WMo3Se8 (Imm2)
functional: rev-vdW-DF2
density: 7.439 g/cm3
average nearest-neighbor distance: 2.541 Å
unit-cell parameter a: 3.303 Å
b-axis length: 26.07 Å
unit-cell edge length c: 5.721 Å
⟨dNN⟩ (Se site, 3-fold coordination): 2.541 Å

F₂Mg (#194)
functional: DFT (PBEsol)
density: 2.635 g/cm3
average nearest-neighbor distance: 1.922 Å
unit-cell parameter a: 3.471 Å
unit-cell edge length c: 7.527 Å
average distance from the F site to the atoms in its nearest-neighbour shell: 1.955 Å
expt.: F2Mg (P42/mnm): density = 3.13 g/cm³ (given as specific gravity)

delta-H₂Y
functional: r2SCAN meta-GGA
density: 4.299 g/cm3
average nearest-neighbor distance: 2.251 Å
unit-cell parameter a: 5.198 Å
⟨dNN⟩ (Y site, 8-fold coordination): 2.251 Å
expt.: density = 4.41 g/cm³, a = 5.2 Å (fcc (beta phase, fluorite type), 300 K, quoted from earlier experiments)

Cu2TiP2Cl2 (Fmm2)
functional: PBE+D3(BJ)
density: 3.668 g/cm3
average nearest-neighbor distance: 2.218 Å
unit-cell parameter a: 6.040 Å
b-axis length: 8.117 Å
unit-cell edge length c: 11.37 Å
⟨dNN⟩ (Ti site, 4-fold coordination): 2.309 Å

Chevrel-phase Mo₆S₈Sn
functional: DFT (PBEsol)
density: 5.869 g/cm3
average nearest-neighbor distance: 2.417 Å
unit-cell parameter a: 9.065 Å
unit-cell edge length c: 11.34 Å
⟨dNN⟩ (Sn site, 8-fold coordination): 2.969 Å
expt.: a = 9.19, c = 11.34 Å

Ge3C (P-4m2)
functional: r2SCAN meta-GGA
density: 5.631 g/cm3
average nearest-neighbor distance: 2.167 Å
unit-cell parameter a: 3.605 Å
unit-cell edge length c: 5.216 Å
⟨dNN⟩ (C site, 4-fold coordination): 2.103 Å

BiPO4 (Pbcn)
functional: DFT (PBE)
density: 6.650 g/cm3
average nearest-neighbor distance: 1.711 Å
unit-cell parameter a: 4.740 Å
b-axis length: 12.15 Å
unit-cell edge length c: 5.272 Å
⟨dNN⟩ (P site, 4-fold coordination): 1.562 Å
expt.: BiPO4 (P21/m): density = 6.323 g/cm³

CaGe₂ (#191)
functional: DFT (PBEsol)
density: 4.505 g/cm3
average nearest-neighbor distance: 2.771 Å
unit-cell parameter a: 4.376 Å
unit-cell edge length c: 4.120 Å
shortest Ca–X distance (X any atom): 3.260 Å